CdF2 (Pnma), +2% biaxial strain in the (010) plane; SevenNet-l3i5+D3(BJ) (machine-learned potential); cell volume per atom 12.7 Å³/atom; vs experiment: unstrained CdF2 (Fm-3m): volume 13.03 Å³/atom (diffraction)
M'-LuTaO4 (P2/c), +1% (100) biaxial strain; PET-MAD-S 1.6 (machine-learned potential); cell volume per atom 12.0 Å³/atom; vs experiment: unstrained LuTaO4 (P2/c): volume 11.92 Å³/atom (diffraction)
Ca4PSe2Cl (I4/mmm); SCAN+rVV10; cell volume per atom 25.3 Å³/atom
Ta2CuCS2 (P3m1); OFR2; cell volume per atom 14.5 Å³/atom